rev-vdW-DF2 predicts that Sn3SiGe4 (P-43m) has a near-Fermi-level density of states (DOS, window half-width ≈ 0.4 eV) of 0.064 states/eV per atom.
DFT-PBEsol predicts that TaSi2 (P3112) has a near-Fermi-level density of states (DOS, window half-width ≈ 0.4 eV) of 0.306 states/eV per atom.
MACE-MPA-0 (machine-learned potential) gives a phosphorus substitutional on oxygen (P_O) in rutile SnO₂ (1 in 16) a substitution energy of 6.43 eV.
DFT-r2SCAN predicts that a sheet of TiSSe has a near-Fermi-level density of states (DOS, window half-width ≈ 0.4 eV) of 0.203 states/eV per atom.
DFT-PBEsol gives a sulfur substitutional on phosphorus (S_P) in Al₄PAs₂Sb (Pmm2, no. 25) (1 in 4) a cell length a of 4.094 angstrom, a unit-cell edge length b of 8.154 angstrom, a c-axis lattice parameter of 5.656 angstrom, a ⟨d_NN⟩ (dopant site, 4-fold coordination) of 2.452 angstrom and a relative change in volume per atom of -0.376 %.
DFT-PBE predicts that HfTi₃(110) surface (Pmmm, no. 47) (9.7 Å film) (remark: doubtful: the cells may differ in a second way, such as a distortion that only some of them made, so their differences needn't come from the stated change) has a near-Fermi-level density of states (DOS, window half-width ≈ 0.2 eV) of 1.577 states/eV per atom.
DFT (LDA) predicts that Cr₂SbTe(112̄0) surface (P6̄m2, no. 187) (4.0 Å film) has a near-Fermi-level density of states (DOS, window half-width ≈ 0.2 eV) of 0.674 states/eV per atom, a spin polarization near the Fermi level of 9.06 % and a highest spin moment of any atom of 3.000 μ_B.
DFT-PBE predicts that M'-YTaO₄ has a cell length a of 5.148 angstrom, a unit-cell edge length b of 5.540 angstrom and a c-axis lattice parameter of 5.335 angstrom. Measurements on it find a = 5.108 Å (powder XRD, on the paper's own axes).
HSE06@PBE predicts that a sheet of GaSe (P6̄m2, no. 187) (3 layers) has a calculated energy gap of 1.95 eV. In the lab, GaSe (trilayer, P-6m2) shows a band gap of 2.3 eV (few layers, film, 3 layers, scanning tunnelling spectroscopy).
DFT (LDA) predicts that Si₂GeN₄(010) surface (P2₁/m, no. 11) (4.4 Å film) has a surface energy γ of 2.97 J m⁻².
WC gives a neutral silicon vacancy (V_Si) (7-fold site) in TiNiSi₄ (R3̄m, no. 166) (24-atom cell, from the pure elements) (remark: doubtful: it includes the strain energy of another functional's geometry) an E_form of 1.76 eV.
DFT-PBEsol predicts that the (11-20) surface of InAlSb2 (P3m1) (8.9 Å film) has a calculated smallest direct gap of 1.308 eV.